Computed values

## intermetallic Mg4ZnCd3Hg4 (P-43m), at the lattice parameters of Mg4ZnCd3In4
r²SCAN results
density of states within about 0.4 eV of the Fermi level: 0.375 states/eV per atom

## cubic trilithium antimonide, sheared by +2.4% between the [110] and [001] axes
HSE results
calculated smallest direct gap: 2.997 eV
energy relative to the unstrained cell: 1.589 meV/atom
shear stress: 1.229 GPa
experiment: Li3Sb (Fm-3m): smallest direct gap = 3.1 eV (film, optical)

## Mg5O2Te3 (I-4m2)
MACE-MPA-0 (machine-learned potential) results
formation energy: -1.42 eV per atom

## barium strontium oxide (BaSrO2) (P4/mmm)
GGA-PBEsol results
formation energy: -2.66 eV per atom

## D019 Fe3Ga, under biaxial strain of -1.6% in the (10-10) plane
GGA-PBEsol results
remark: without LO-TO splitting
highest zone-center phonon: 321 cm⁻¹

## ZnSnAsSb (R3m)
r²SCAN results
volume: 28.3 Å³ per atom

## rock-salt CaO (Fm-3m)
GGA-PBEsol results
volume: 13.5 Å³ per atom
experiment: volume = 13.94 Å³/atom (298 K, diffraction)

## SrLaPSe (R3m)
DSH results
calculated band gap: 1.83 eV

## Zr4Te7Se (P3m1)
r²SCAN+rVV10 results
density of states within about 0.4 eV of the Fermi level: 0.232 states/eV per atom

## intermetallic MoPtNi2 (I4/mmm)
GGA-PBEsol results
volume: 12.7 Å³ per atom

## Pd2Au (I4/mmm)
GGA-PBEsol results
volume: 15.3 Å³ per atom

## MgY2Li (P4mm)
LDA+SOC results
calculated band gap: 0.00 eV

## tantalum silicide (TaSi) (I41/amd)
PET-MAD-S 1.6 (machine-learned potential) results
remark: doubtful: it relaxed to a cell whose proportions differ from the given one's by over 8%
formation energy: -0.22 eV per atom

## intermetallic Ti10AlGa (C2/m)
TM results
volume: 16.5 Å³ per atom

## Rb2PoCl6 (Fm-3m)
PBEsol+SOC results
formation energy: -1.35 eV per atom

## intermetallic WRhCu4 (F-43m)
SOGGA results
volume: 12.1 Å³ per atom